Calculated properties

[r2SCAN meta-GGA] HoCoGe3 (Cmmm): volume per atom = 17.6 Å³ per atom
[r2SCAN+rVV10] hexagonal titanium niobium gallium antimonide Ti7Nb3Ga3Sb3 (P-62m): volume per atom = 17.5 Å³ per atom
[r2SCAN+rVV10] rhombohedral Sr2SbBr (R-3m): volume per atom = 36.1 Å³ per atom
[DFT (PBEsol)] TiNiSb (F-43m): volume per atom = 16.9 Å³ per atom; vs experiment: volume = 16.87 Å³/atom (diffraction)
[r2SCAN meta-GGA] monoclinic rubidium copper palladium selenide RbCuPdSe5 (P2_1/m): volume per atom = 25.9 Å³ per atom
[r2SCAN meta-GGA] rhombohedral rubidium dysprosium oxide RbDyO2 (R-3m): volume per atom = 17.0 Å³ per atom; vs experiment: volume = 16.96 Å³/atom (diffraction)
[DFT (PBEsol)] MnP-type VAs (Pnma): volume per atom = 14.7 Å³ per atom
[r2SCAN meta-GGA] hexagonal Lu5NiPb3 intermetallic (P6_3/mcm): volume per atom = 25.0 Å³ per atom
[r2SCAN+U] tetragonal barium magnesium vanadium oxide BaMg2V2O8 (I4_1/acd): volume per atom = 12.5 Å³ per atom; vs experiment: volume = 12.55 Å³/atom (diffraction)
[r2SCAN meta-GGA] cubic thallium phosphide (TlP) (F-43m): volume per atom = 27.6 Å³ per atom
[r2SCAN meta-GGA] cubic UMn intermetallic (I2_13): volume per atom = 17.5 Å³ per atom
[DFT (PBEsol)] Sc5S7 (C2/m): volume per atom = 18.6 Å³ per atom
[r2SCAN meta-GGA] Zr10In3Bi3 (P-62m): volume per atom = 23.3 Å³ per atom
[r2SCAN meta-GGA] orthorhombic Sc2SeO6 (P2_12_12_1): volume per atom = 10.7 Å³ per atom
[r2SCAN+rVV10] tetragonal lanthanum terbium selenide LaTb2Se4 (I-42d): volume per atom = 24.4 Å³ per atom
[r2SCAN+rVV10] monoclinic tantalum nickel selenide Ta2NiSe7 (C2/m): volume per atom = 21.6 Å³ per atom
[r2SCAN meta-GGA] NbRh2 (Cmmm): volume per atom = 14.9 Å³ per atom
[r2SCAN meta-GGA] tetragonal titanium silicide Ti3Si2 (P4/mbm): volume per atom = 15.1 Å³ per atom
[r2SCAN meta-GGA] AgInTe2 (I-42d): volume per atom = 34.1 Å³ per atom; vs experiment: volume = 33.02 Å³/atom (diffraction)
[r2SCAN meta-GGA] orthorhombic scandium platinum silicide ScPtSi2 (Pnma): volume per atom = 17.0 Å³ per atom
[r2SCAN meta-GGA] orthorhombic La3Hg13 intermetallic (Amm2): volume per atom = 26.0 Å³ per atom
[r2SCAN meta-GGA] monoclinic AlBaBO4 (Cm): volume per atom = 13.6 Å³ per atom
[HSE06 hybrid DFT] monoclinic ZrSi2O6 (C2/c): volume per atom = 13.3 Å³ per atom
[PBE0] Sc2Ti2O7 (C2/m): volume per atom = 13.0 Å³ per atom